Calculated properties

Task: estimate the DFT-LDA result for a (010) slab of strontium magnesium fluoride (SrMgF4) (Cmc21, No. 36) (slab thickness = 7.4 Å).
Answer: electron affinity 1.86 eV

Q: What does PET-OMAD-S+D3(BJ) (machine-learned potential) give for the (110) zincblende hafnium carbide surface (slab thickness = 8.9 Å)?
A: The surface energy is 2.43 J/m2.
As measured, HfC (phase not stated) has a mean surface energy of 1.825 J/m² (1773 K, multiphase equilibrium).

Task: estimate the DFT (PBE) result for the (001) surface of PtSn4 (Ccce) (6.5 Å film).
Answer: work function 4.10 eV
When PtSn4 (orthorhombic PtSn4, Ccce) is measured, the work function is 4.7 eV (film, (010) face, photoemission secondary electron cut-off).

Q: What does HSE06@PBE give for the (11-20) 2H-aluminum phosphide surface (slab thickness = 9.7 Å)?
A: The calculated band gap is 2.61 eV.
As measured, bulk AlP (phase not stated) has a band gap of 2.45 eV (approximate).

Task: estimate the rSCAN result for an isolated sheet of MoReS3Se (Pm, No. 6) (2-layer slab) (remark: doubtful).
Answer: work function 4.72 eV

Task: estimate the DFT (PBEsol) result for a neutral germanium vacancy defect (site 1 of 2) in Ge2PbC3 (P3m1, No. 156) (24-atom simulation cell).
Answer: density of states within about 0.4 eV of the Fermi level 0.156 states/eV per atom

Q: What does DFT (r2SCAN) give for YGa3O6 (R3, No. 146) (remark: doubtful: it includes the strain energy of another functional's geometry)?
A: The energy of mixing from Y2O3 and Ga2O3 in the R-3c structure is 46.80 meV/atom.

Task: estimate the DFT (PBEsol) result for Ga2SbP (P-4m2, No. 115) (remark: doubtful: it includes the strain energy of another functional's geometry).
Answer: energy of mixing from GaSb and GaP in the F-43m structure 63.44 meV/atom

Q: What does optB88-vdW give for the (11-20) surface of TiTaC (P3m1) (9.2 Å film)?
A: The density of states within about 0.2 eV of the Fermi level is 0.778 states/eV per atom.

Q: What does DFT (PBE) give for an isolated sheet of W2MoS5Se (remark: doubtful)?
A: The electron affinity is 4.13 eV.

Task: estimate the DFT (PBEsol) result for AlN (F-43m).
Answer: calculated band gap 3.17 eV
As measured, it has a band gap of 5.34 eV (zincblende).

Task: estimate the DFT (PBE) result for a neutral oxygen vacancy defect (next to 1 Mg and 3 Ti) in Mg2Ti3O8 (P63mc, No. 186) (26 atoms per supercell, pure elements as reference) (remark: doubtful: it includes the strain energy of another functional's geometry).
Answer: formation energy 6.07 eV

Q: What does DFT (PBE) give for gallium substituting for indium in Al3In (R-3m, No. 166) (biaxial ε∥ = -1.5% on (111), doping level 1/9)?
A: The lattice constant a is 5.923 Å, the lattice constant c is 7.544 Å, the mean distance from the doped site to its 12 nearest neighbours is 2.929 Å and the change in volume per atom is -0.653 %.

Task: estimate the DFT (PBE) result for a neutral tantalum vacancy defect (next to 4 As and 2 P) in Ta2AsP (Imm2, No. 44) (36 atoms per supercell, pure elements as reference).
Answer: formation energy 3.41 eV

Q: What does DFT-LDA give for an isolated sheet of WMoSe4 (Pmmn, No. 59) (2-layer slab)?
A: The electron affinity is 4.15 eV.

Q: What does DFT (PBE) give for the (11-20) TaSiC2 surface (R3m, No. 160) (slab thickness = 4.8 Å)?
A: The work function is 4.43 eV.

Q: What does DFT (PBE) give for a neutral nitrogen vacancy defect in Al2NP (R3m, No. 160) (28 atoms per supercell, pure elements as reference)?
A: The formation energy is 3.24 eV.

Q: What does r²SCAN+D3(BJ)-ATM give for the (10-10) NaBaP surface (P-62m, No. 189) (slab thickness = 13.6 Å)?
A: The surface energy is 0.74 J/m2.

Task: estimate the DFT (r2SCAN) result for a (010) slab of yttrium oxide (Y2O3) (Pccn, No. 56) (slab thickness = 18.2 Å).
Answer: surface energy 0.76 J/m2
When Y2O3 (cubic, Ia-3) is measured, the mean surface energy is 1.66 J/m² (surface enthalpy).

Task: estimate the HSE06@PBE result for the (11-20) B3AlN4 surface (P3m1, No. 156) (slab thickness = 4.0 Å).
Answer: calculated smallest direct gap 3.071 eV

Task: estimate the HSE06@PBE result for rubidium magnesium hydride (RbMgH3) (Pm-3m, No. 221).
Answer: calculated widest gap near the Fermi level 3.345 eV and calculated gap between filled and empty levels 3.345 eV

Task: estimate the DFT (PBEsol) result for the (001) rocksalt tin selenide surface (slab thickness = 8.9 Å).
Answer: ionization energy 4.08 eV
In the lab, SnSe (orthorhombic (GeS-type, Pnma)) shows an ionisation energy of 4.92 eV ((100) face, XPS secondary cut-off).

Task: estimate the DFT (PBE) result for the (11-20) surface of LiOsO3 (R-3c) (5.1 Å film).
Answer: density of states within about 0.2 eV of the Fermi level 0.632 states/eV per atom

Task: estimate the DFT (PBEsol) result for the (11-20) TiCrCN surface (R3m, No. 160) (slab thickness = 5.9 Å) (remark: not the ground state).
Answer: surface energy 2.71 J/m2

Q: What does DFT (PBEsol) give for a (100) slab of aluminum tantalate (AlTaO4) (C2/m, No. 12) (slab thickness = 17.4 Å)?
A: The electron affinity is 3.95 eV.

Task: estimate the DFT (PBEsol) result for Sn2ZrTiO6 (R3m, No. 160).
Answer: formation energy -2.46 eV/atom

Q: What does DFT (PBE) give for a neutral N vacancy in MoN (P63/mmc) (32-atom cell, Mo-rich) (remark: doubtful: it includes the strain energy of another functional's geometry)?
A: The formation energy is 0.30 eV.

Q: What does WC give for a neutral Ni vacancy in LuNi2Si2 (I4/mmm) (under -1% of biaxial strain in the (001) plane, 25-atom cell, from the pure elements) (remark: doubtful: it includes the strain energy of another functional's geometry)?
A: The formation energy is 1.54 eV.

Q: What does DFT (PBE) give for Cu7AgCd4 (Amm2)?
A: The density of states within about 0.4 eV of the Fermi level is 0.354 states/eV per atom.

Q: What does DFT (PBEsol) give for the (110) zincblende gallium nitride surface (slab thickness = 4.8 Å)?
A: The mean distance to the nearest neighbour is 1.874 Å, the distance between the film's outermost nuclei is 3.280 Å and the shortest distance between two atoms is 1.845 Å.

Q: What does MACE-MPA-0 (machine-learned potential) give for Li2ClF (P4/mmm, No. 123)?
A: The volume is 13.4 Å³/atom.

Task: estimate the r²SCAN+D3(BJ) result for HfSSe (C2/m, No. 12).
Answer: formation energy -1.73 eV/atom